DFT results

Compound, Symmetry, Case, Functional, Result, measured
Cd3SSeTe, Imm2, -, DFT (PBE), a 4.417 Å; unit-cell edge length b 4.418 Å; c lattice constant 18.59 Å; volumetric mass density 5.271 g/cm3; mean NN distance 2.665 Å; smallest interatomic separation 2.599 Å, -
orthorhombic boron nitride (BN), Fmm2, -, rev-vdW-DF2, a 2.512 Å; unit-cell edge length b 6.558 Å; c lattice constant 4.344 Å, -
LiLa4CuO8, Cmmm, -, DFT (LDA), a 5.177 Å; unit-cell edge length b 12.99 Å; c lattice constant 5.170 Å, "a = 5.251, b = 13.154, c = 5.252 Å (diffraction, on the paper's own axes)"
orthorhombic ordered GeS0.5Se0.5, Pmc21, -, rev-vdW-DF2, a 3.786 Å; unit-cell edge length b 4.352 Å; c lattice constant 10.78 Å; volumetric mass density 4.793 g/cm3; mean NN distance 2.487 Å; average interlayer spacing 5.388 Å, -
trigonal Zn5MgO6, P3m1, "Cl dopant on an O site (site 2 of 6), 1 in 18", DFT (PBEsol), a 3.277 Å; c lattice constant 15.85 Å; average bond length at the dopant site (4 nearest neighbors) 2.418 Å; lattice volume change on a per-atom basis 3.936 %, -
hexagonal ZnCu3, P-6m2, -, DFT (PBE), a 2.622 Å; c lattice constant 8.463 Å, -
cubic chromium monocarbide (CrC), Fm-3m, "Nb dopant on a Cr site, 1 in 16", DFT (PBE), a 4.134 Å; average bond length at the dopant site (6 nearest neighbors) 2.142 Å; lattice volume change on a per-atom basis 2.356 %, -
CuAu-type In0.5Ga0.5P, -, -, DFT (PBEsol), a 3.987 Å; c lattice constant 5.689 Å, -
trigonal Nb3HfS8, P-3m1, -, PBE+D3(BJ), a 6.771 Å; c lattice constant 5.727 Å; volumetric mass density 5.213 g/cm3; mean NN distance 2.477 Å; average interlayer spacing 5.727 Å, -
stannite SnHgCu2S4, -, "Sb dopant on a Sn site, 1 in 4", DFT (PBE), a 5.648 Å; c lattice constant 11.11 Å; average bond length at the dopant site (4 nearest neighbors) 2.572 Å; lattice volume change on a per-atom basis 0.698 %, -
Sc3In2AlN6, C2/m, -, DFT (PBEsol), a 10.54 Å; unit-cell edge length b 3.174 Å; c lattice constant 8.890 Å; volumetric mass density 5.871 g/cm3; mean NN distance 2.180 Å; lattice parameter β (conventional cell) 115.2 deg, -
rhombohedral WHfLi2O6, R3, "Ni dopant on a Li site (3-fold site), 1 in 8", DFT (PBE), a 5.212 Å; c lattice constant 13.99 Å; average bond length at the dopant site (3 nearest neighbors) 2.076 Å; lattice volume change on a per-atom basis 0.532 %, -
tetragonal NbHfC2, P4/mmm, -, DFT (r2SCAN), a 3.225 Å; c lattice constant 4.537 Å, -
rhombohedral Si2CGe, R3m, "N dopant on a C site (site 2 of 2), 1 in 8", DFT (PBEsol), a 3.436 Å; c lattice constant 35.42 Å; average bond length at the dopant site (4 nearest neighbors) 2.045 Å; lattice volume change on a per-atom basis 0.759 %, -
hexagonal Al5Mo, P6322, "Si dopant on an Al site (site 2 of 3), 1 in 30", DFT (r2SCAN), a 4.861 Å; c lattice constant 8.813 Å; average bond length at the dopant site (12 nearest neighbors) 2.762 Å; lattice volume change on a per-atom basis -0.482 %, -
rhombohedral BiNbLi2O6, R-3, -, DFT (PBEsol), a 5.209 Å; c lattice constant 14.30 Å; volumetric mass density 6.104 g/cm3; mean NN distance 1.970 Å; smallest interatomic separation 1.952 Å, -
TaP, P-6m2, under -1.2% of biaxial strain in the (0001) plane, DFT (PBE), a 3.281 Å; c lattice constant 3.367 Å, -
MgCd2SeTe2, P3m1, "Br substituting for Se, 1 in 4", DFT (r2SCAN), a 4.580 Å; c lattice constant 10.99 Å; average bond length at the dopant site (4 nearest neighbors) 2.915 Å; lattice volume change on a per-atom basis 2.722 %, -
tetragonal Ti4CS, I-4m2, -, DFT (PBE), a 4.464 Å; c lattice constant 9.312 Å; volumetric mass density 4.215 g/cm3; mean NN distance 2.152 Å; smallest interatomic separation 2.067 Å, -
orthorhombic Re3WO12, Pmm2, "N dopant on an O site (site 1 of 12), 4.17% N", rVV10, a 3.782 Å; unit-cell edge length b 3.793 Å; c lattice constant 14.05 Å; mean shortest interatomic distance from the doping site 1.703 Å; lattice volume change on a per-atom basis 0.045 %, -
tetragonal GaNi6Si, P4/mmm, "Cu dopant on a Ni site (next to 4 Ga and 8 Ni), 1 in 24", DFT (PBEsol), a 3.507 Å; c lattice constant 6.966 Å; average bond length at the dopant site (12 nearest neighbors) 2.512 Å; lattice volume change on a per-atom basis 0.295 %, -
orthorhombic ZnHgCdSe3, Imm2, -, DFT (PBEsol), a 4.188 Å; unit-cell edge length b 4.193 Å; c lattice constant 18.04 Å, -
triclinic BiSi31, P1, -, DFT (r2SCAN), a 9.097 Å; unit-cell edge length b 9.113 Å; c lattice constant 10.09 Å, -
rhombohedral ordered Ga1.5Al0.5O3, R3, "Ge dopant on a Ga site (site 2 of 3), 4.76% Ge", DFT (r2SCAN), a 4.943 Å; c lattice constant 13.35 Å; average bond length at the dopant site (6 nearest neighbors) 1.952 Å; lattice volume change on a per-atom basis 0.783 %, -